Simulation summary

As measured, unstrained Ba2YNbO6 (Fm-3m) has a volume of 14.99 Å³/atom (diffraction). cubic double perovskite Ba2YNbO6 (+0.5% biaxial strain in the (111) plane) was studied in PET-MAD-S 1.6+D3(BJ) (machine-learned potential), where its volume equals 15 Å³ per atom.
Pb2TiSnO6 (Pmm2) (+0.75% biaxial strain in the (001) plane) was studied in PBEsol, where its volume equals 13 Å³ per atom.
Measurements on GeO2 (P42/mnm) find a volume of 9.26 Å³/atom (diffraction). Within PBEsol, α-cristobalite GeO2 (P41212) is found to have a volume of 15 Å³ per atom.
orthorhombic AuAsF4 (Cmmm) was studied in r2SCAN+D3(BJ), where its volume equals 16 Å³ per atom.
HfTi3O8 (P2) was studied in MACE-MPA-0 (machine-learned potential), where its volume equals 11 Å³ per atom.
Ga3AlAs4 (Cm) was studied in LDA, where its volume equals 22 Å³ per atom.
When Ga2O3 (C2/m) is measured, the volume is 10.44 Å³/atom (273 K, diffraction). Within PBEsol+D3(BJ), α-Ga2O3 (R-3c) is found to have a volume of 10 Å³ per atom.
Ta2W3Ge2Si8 (Fmm2) (+1% biaxial strain in the (001) plane) was studied in r2SCAN, where its volume equals 14 Å³ per atom.
Within EAM (force field), tetragonal Fe12Pt3Pd (I4/mmm) (+2% uniaxial strain along [001]) is found to have a volume of 12 Å³ per atom.
Within r2SCAN, rhombohedral ordered CdS0.5Te0.5 (R3m) is found to have a volume of 30 Å³ per atom.
In experiments on AgCl (Fm-3m), the volume is 21.33 Å³/atom (diffraction). hexagonal AgCl (P63/mmc) was studied in PBE, where its volume equals 27 Å³ per atom.
Within MACE-MPA-0 (machine-learned potential), rhombohedral Ni4PdCuSn2 (R-3m) is found to have a volume of 14 Å³ per atom.